Simulation summary

At the PBEsol level, vanadium at the titanium position in L12 TiPd3 (1 in 8) shows a spin polarisation near the Fermi level of 30.02 % and a largest spin moment on one atom of 1.668 μB.
At the HSE06 level, Ru3RhAl4 [#139] shows a density of states within about 0.2 eV of the Fermi level of 0.406 states/eV per atom.
At the HSE12s level, the (10-10) surface of La6In2Al [P-62m] (21.9 Å film) shows a calculated band gap of 0.00 eV.
According to HSE06, Ti2Co3Ir3 [R-3m] has a calculated band gap of 0.00 eV.
According to PBEsol, gadolinium at the indium position (4-fold site) in InTe [#140] (1 in 16) has a net spin moment of the cell of 6.937 μB and a largest spin moment on one atom of 6.940 μB.
According to PBEsol, a (001) film of MgPd2As (about 8 Å thick (on the ordered crystal's own axes), with Zn for the outermost Mg) has a work function of 4.92 eV.
At the HISS level, the (11-20) surface plane of dhcp FeH [#194] (6.5 Å film) shows a density of states within about 0.2 eV of the Fermi level of 0.128 states/eV per atom, a spin polarisation near the Fermi level of -25.92 % and a largest spin moment on one atom of 2.884 μB.
At the HSE06 level, the (11-20) surface plane of NiAs-type ScTe (6.1 Å film) shows a work function of 3.20 eV.
At the r²SCAN level, the (1 1 0) surface plane of Mg5In4Al [#123] (4.5 Å film) (remark: doubtful) shows a density of states within about 0.2 eV of the Fermi level of 0.470 states/eV per atom.
At the r²SCAN level, Sb substituting for Cu in 2H-CuAlO2 [P63/mmc] (1 in 8) shows a lattice constant a of 2.838 Å, a lattice constant c of 11.61 Å, a mean distance from the doped site to its 2 nearest neighbours of 2.113 Å and a change in volume per atom of 2.260 %.
At the HSE06 level, the (1 1 0) surface plane of Heusler TiPd2In (9.0 Å film) (remark: doubtful: it includes the strain energy of another functional's geometry) shows a surface energy of 1.41 J/m².
According to PBEsol, PdPt6 [#12] has a lattice constant a of 9.181 Å, a lattice constant b of 2.764 Å, a lattice constant c of 8.280 Å, a density of 20.29 g/cm³, a mean distance to the nearest neighbour of 2.751 Å and a β of the conventional cell of 95.71 °.
At the r²SCAN level, molybdenum at the zirconium position in orthorhombic SrZrO3 [#62] (12.5% Mo) shows a net spin moment of the cell of 2 μB.
According to PBEsol, aluminum at the magnesium position in MgVO3 [#63] (1 in 6) has a substitution energy of 0.89 eV.
According to PBEsol, the (0 0 1) surface plane of Sc2IrO6 [#136] (9.3 Å film) has a surface energy of 1.45 J/m².
According to PET-OMAD-S (machine-learned potential), a neutral tantalum antisite on the silicon site (site 3 of 4) in TaSi2C3 [#8] (36-atom cell, from the pure elements) has a formation energy of 1.66 eV.
At the PBEsol level, the (1 0 0) surface plane of Pt5Sn [#12] (16.7 Å film) shows a surface energy of 2.03 J/m².
At the PBEsol0 level, Ag substituting for Si (site 1 of 2) in 4H-SiC [P63mc] (2.78% Ag) (remark: doubtful: the moment doesn't fit the electron count, so bands are partly filled on this k-mesh) shows a calculated widest gap near the Fermi level of 1.359 eV, a calculated gap between filled and empty levels of 0.000 eV, a net spin moment of the cell of 1.5 μB and a largest spin moment on one atom of 0.248 μB. When undoped SiC (4H polytype, P63mc) is measured, the band gap is 3.26 eV.
According to r²SCAN, cadmium at the gold position (4-fold site) in Ca2PdAu3Ga4 [#21] (1 in 9) has a density of states within about 0.4 eV of the Fermi level of 0.396 states/eV per atom.
According to WC, La substituting for Ba in BaPdNiO4 [Imma] (1 in 4) (remark: doubtful: the moment doesn't fit the electron count, so bands are partly filled on this k-mesh) has a net spin moment of the cell of 8.646 μB and a largest spin moment on one atom of 1.458 μB.
According to r²SCAN, SrReO3 [#12] has a mean electron effective mass of 1.85 electron masses.
According to r²SCAN, the (1 0 0) surface plane of δ-PtBi2 (11.2 Å film) has a calculated band gap of 0.00 eV. As measured, bulk PtBi2 (Pa-3) has a band gap of 0 eV (a metal, no gap).
According to WC, La2PtGe3 [Pmm2] has a density of states within about 0.4 eV of the Fermi level of 0.480 states/eV per atom.
At the HISS level, the (1 1 0) surface plane of Pt4Au [#87] (13.3 Å film) shows a density of states within about 0.2 eV of the Fermi level of 0.581 states/eV per atom.